Computed values

| crystal | space group | system | method | remark | result | experiment |
|---|---|---|---|---|---|---|
| Ta-Al compound TaAl2 | P6222 | at a pressure of 4 GPa | r2SCAN meta-GGA | - | density of states N(E) averaged over approximately EF ± 0.2 eV 0.593 states/eV per atom | - |
| ordered Hg0.5Cd0.5Se0.5Te0.5 | P3m1 | at the lattice parameters of HgZnSeTe | MACE-MPA-0 (machine-learned potential) | - | lowest q = 0 optical phonon frequency ν_opt (minus sign if imaginary) 18.57 cm⁻¹ | - |
| Zn6S3SeTe2 | P3m1 | +0.8% biaxial strain in the (0001) plane | DFT (PBEsol) | - | cell length a 4.018 Å; c 19.58 Å; mass per unit volume 4.990 g/cm^3; average nearest-neighbour interatomic distance 2.395 Å; min. Se–1NN distance 2.429 Å; distance from selenium to the furthest atom in its first coordination sphere 2.458 Å | - |
| vacancy-ordered double perovskite caesium hexachloromolybdate(IV) | Fm-3m | - | DFT (PBE) | - | total magnetic moment per atom 0.2 μB per atom | - |
| WSiC2 | P3m1 | - | PET-MAD-S 1.6 (machine-learned potential) | - | formation enthalpy 0.3 eV per atom | - |
| titanium(III) orthophosphate | Cmcm | -0.5% biaxial strain parallel to (010) | PET-OMAD-S (machine-learned potential) | - | atomic volume 11 Å³ per atom | unstrained TiPO4 (Cmcm): volume 11.09 Å³/atom (diffraction) |
| WHfS4 (tungsten hafnium sulfide) | - | isolated sheet | r2SCAN meta-GGA | - | workfunction 6.2 eV | - |
| In3Al3AsSb5 | Pm | - | PET-OMAD-S (machine-learned potential) | - | shear modulus (VRH average) 22.69 GPa; E_Hill 58.68 GPa | - |
| α-hexaboron monoxide | - | +1.6% axial strain in the [1-100] direction | HSE06@PBE | - | calculated band gap Eg 2.8 eV | - |
| ilmenite-type manganese metatitanate | - | +1% axial strain in the [0001] direction | rigid-ion Morse (force field) | - | strain energy per atom 0.705 meV per atom; uniaxial stress σ (positive in tension) 2.032 GPa | - |
| Ba-Mg-Pb compound BaMg2Pb2 | P4/nmm | +1.5% biaxial strain parallel to (001) | DFT (PBEsol) | - | atomic volume 30 Å³ per atom | unstrained BaMg2Pb2 (P4/nmm): volume 30.27 Å³/atom (diffraction) |
| Sr2ScTaO6 | P4/mmm | +5.4% shear strain between [110] and [001] | DFT (PBE) | doubtful | directionally averaged hole effective mass (harmonic mean) 1.501 m0 | - |
| Ba2ZrSnO6 (barium zirconium tin oxide) | Fm-3m | - | r2SCAN meta-GGA | - | formation enthalpy -3.1 eV per atom | - |
| Li2MnFeO4 (lithium manganese iron oxide) | P2 | - | PET-OMat-S (machine-learned potential) | - | shear modulus (VRH average) 61.48 GPa; E_Hill 155.9 GPa; ν (Hill average) 0.268; isotropic aggregate VP 6.848 km s⁻¹; polycrystalline shear wave velocity 3.854 km s⁻¹; Debye characteristic temperature from elastic data 603.6 K | - |
| rock-salt KCl | Fm-3m | - | DFT (PBE) | - | directionally averaged hole effective mass (harmonic mean) 1.639 m0 | - |
| MnNi2In | Fm-3m | - | MACE-MPA-0 (machine-learned potential) | - | bulk modulus B0 128 GPa | - |